Formula & Symmetry & Case & Method & Remark & Static relative permittivity & experiment \\
\hline
ScGaGeSiO$_{7}$ & P1 & (001) in-plane biaxial strain of -3%, no out-of-plane cell relaxation & PBEsol & - & 11 & - \\
LiCaN & Pnma & (001) in-plane biaxial strain of +1% & PBEsol & - & 13 & - \\
GaAlB$_{2}$N$_{4}$ & Cm & uniaxially strained by -1.5% along [001] & PBEsol & - & 10 & - \\
LiZnN & P$\bar{4}$3m & - & PBE & doubtful & 20 & - \\
wurtzite GaN & P63mc & - & PBEsol & - & 10 & static permittivity 8.9 (300 K) \\
K$_{5}$CuSb$_{2}$ & R$\bar{3}$m & - & PBEsol & doubtful & 15 & - \\
ordered Mg$_{0.5}$Zn$_{0.5}$O & R$\bar{3}$m & uniaxially strained by -2.25% along [0001], zero transverse strain & r2SCAN & - & 14 & - \\
CuAu-type In$_{0.5}$Ga$_{0.5}$P & - & - & PBE & doubtful & 15 & - \\
zinc-blende BeSe & F$\bar{4}$3m & - & PBEsol & - & 8 & - \\
ordered Ga$_{0.25}$Al$_{0.75}$As & Cm & - & PBEsol & - & 12 & - \\
rhombohedral BaTiO$_{3}$ & R3m & - & PBEsol & - & 50 & static permittivity 500 (trigonal, 173 to 203 K, approximate, below 1e8 Hz) \\
ordered Mg$_{0.75}$Zn$_{0.25}$S & Cm & - & PBE & - & 7 & - \\
ordered ZnS$_{0.625}$Se$_{0.375}$ & P3m1 & - & r2SCAN & - & 9 & - \\
Be$_{3}$CS & P3m1 & (0001) in-plane biaxial strain of -3.6%, no out-of-plane cell relaxation & PBE+D3(BJ) & - & 15 & - \\
rutile GeO$_{2}$ & - & - & LDA & - & 13 & static permittivity 14.5 (single crystal, in the basal plane, infrared reflectance) \\
BaCaC2O6 & R-3m & - & PBEsol & - & 12 & - \\
SnSSe & P2/m & +1% uniaxial strain along [001] & PBE+D3(BJ) & doubtful & 19 & - \\
CdZn$_{2}$S$_{2}$Se & I$\bar{4}$m2 & - & PBEsol & doubtful & 10 & - \\
wurtzite AlP & - & keeping the GaP lattice & PBEsol & - & 11 & unstrained AlP (F-43m): static permittivity 9.8 (compilation) \\
Ba$_{2}$SnTiO$_{6}$ & R$\bar{3}$m & keeping the Pb$_{2}$SnTiO$_{6}$ lattice & PBE & - & 33 & - \\
zinc-blende GeC & F-43m & -2.25% biaxial strain in the (110) plane & PBEsol & - & 11 & - \\
MgZn3S4 & Pmm2 & - & PBE & - & 9 & - \\
SnSiO4 & Pmn21 & +1.5% biaxial strain in the (100) plane, other dimensions held & PBEsol & - & 14 & - \\
PbSb2O6-type SrSb2O6 & P-31m & -3.6% biaxial strain in the (0001) plane & PBE & - & 9 & - \\
PbSi$_{5}$N$_{8}$ & R$\bar{3}$m & - & PBEsol & doubtful & 16 & - \\
MgCrO4 & I41/amd & - & PBEsol & - & 23 & - \\
alpha-quartz SiO2 & P3221 & +3% uniaxial strain along [1-100], other dimensions held & PBEsol & - & 5 & unstrained SiO2 (quartz, P3121): static permittivity 4.52 \\
BVO$_{4}$ & I$\bar{4}$ & - & PBEsol & - & 7 & - \\
beta-Ge$_{3}$N$_{4}$ & P6$_{3}$/m & (0001) in-plane biaxial strain of -3.6% & r2SCAN & - & 10 & Ge3N4 (phase not stated): static permittivity 6.5 (film) \\
ZnSiN$_{2}$ & R3m & - & LDA & doubtful & 10 & - \\
ordered AlP$_{0.5}$As$_{0.5}$ & P3m1 & (0001) in-plane biaxial strain of +1% & LDA & - & 11 & - \\
WS$_{2}$ & P6$_{3}$/mmc & - & PBE+D3(BJ) & - & 12 & - \\